Computed values

Experiment gives PbO (Pbcm) a volume of 19.30 Å³/atom (diffraction).
Q: What does rev-vdW-DF2 give for beta-PbO?
A: The volume is 19 Å³/atom.

As measured, ZnTe (F-43m) has a volume of 28.08 Å³/atom (diffraction).
Q: What does PET-OMat-S (machine-learned potential) give for cubic ZnTe?
A: The volume is 30 Å³/atom.

Q: What does PET-OMat-S (machine-learned potential) give for K4PdPtS4 (Cm)?
A: The volume is 26 Å³/atom.

Experiment gives HInO2 (Pmn21) a volume of 9.80 Å³/atom (diffraction).
Q: What does r²SCAN give for HInO2 (R3m)?
A: The volume is 11 Å³/atom.

Task: estimate the r2SCAN+SOC result for Tl3BiTe4 (I4/mmm).
Answer: volume 33 Å³/atom

Task: estimate the HSE06 result for GaAl2BP4 (R3m).
Answer: volume 18 Å³/atom

Task: estimate the rVV10 result for CeHI2 (P63/mmc).
Answer: volume 29 Å³/atom

Task: estimate the r²SCAN result for LaZnSi (P-6m2) ((0001) in-plane biaxial strain of +1%).
Answer: volume 23 Å³/atom

Q: What does PBEsol+D3(BJ) give for Ga3P2As (P3m1) ((0001) in-plane biaxial strain of -1.5%)?
A: The volume is 20 Å³/atom.

Task: estimate the rVV10 result for ScGa3Se2Te4 (R3m).
Answer: volume 27 Å³/atom

Task: estimate the PBEsol result for Ag6InSn (Fm-3m).
Answer: volume 18 Å³/atom

Q: What does PBEsol give for HfAuAl (P63/mmc)?
A: The volume is 18 Å³/atom.

Task: estimate the PBEsol result for TiCrRu4Ir2 (Cmmm).
Answer: volume 13 Å³/atom

Task: estimate the PBEsol result for Pb2Hg2S3Se (R-3m).
Answer: volume 23 Å³/atom

Task: estimate the PET-MAD-S 1.6 (machine-learned potential) result for TaIr2Cu (I4/mmm) ((001) in-plane biaxial strain of +1.6%).
Answer: volume 15 Å³/atom

Q: What does PET-OMAD-S (machine-learned potential) give for YSc2InN4 (Cmmm) ((001) in-plane biaxial strain of +1%)?
A: The volume is 12 Å³/atom.